DFT results

Within GGA-PBEsol, LaScTaNbO8 [Cm, no. 8] is found to have a mean atomic volume of 13.3 Å³/atom.

GeSi2N4 [P2_1/m, no. 11] was studied in CHGNet 0.3.0+D3(BJ) (machine-learned potential), where its mean atomic volume equals 11.1 Å³/atom.

When YNbO4 (C2/c) is measured, the volume is 12.22 Å³/atom (diffraction). yttrium niobate (YNbO4) [P2_1, no. 4] was studied in GGA-PBE, where its mean atomic volume equals 12.2 Å³/atom.

V2WGe6 [C222, no. 21] was studied in GGA-PBE, where its mean atomic volume equals 15.1 Å³/atom.

Experiment gives SrZrO3 (Pnma) a volume of 13.79 Å³/atom (diffraction). Within GGA-PBE, strontium zirconium oxide (SrZrO3) [Imma, no. 74] is found to have a mean atomic volume of 14.2 Å³/atom.

Within PET-OMat-S+D3(BJ) (machine-learned potential), BiSb3S3Te3 [Cm, no. 8] is found to have a mean atomic volume of 28.0 Å³/atom.

Within PET-OMat-S (machine-learned potential), CoNiSi2 [P2_1, no. 4] is found to have a mean atomic volume of 11.1 Å³/atom.

Within r2SCAN+rVV10, Rb2SeBr6 [I4/mmm, no. 139] is found to have a mean atomic volume of 31.9 Å³/atom.

Within GGA-PBE, K2NaLiAu4S4 [Imm2, no. 44] is found to have a mean atomic volume of 27.5 Å³/atom.

magnesium silicon nitride (MgSiN2) [P3m1, no. 156] was studied in PET-OMat-S+D3(BJ) (machine-learned potential), where its mean atomic volume equals 10.8 Å³/atom.

Measurements on KHF2 (I4/mcm) find a volume of 13.68 Å³/atom (diffraction). Within DFT-LDA, potassium hydrogen fluoride (KHF2) [I4/mcm, no. 140] is found to have a mean atomic volume of 12.1 Å³/atom.

MnFeNi2 [P4/mmm] was studied in MEAM (force field) (remark: doubtful: it relaxed to a cell whose proportions differ from the given one's by over 8%), where its mean atomic volume equals 11.6 Å³/atom.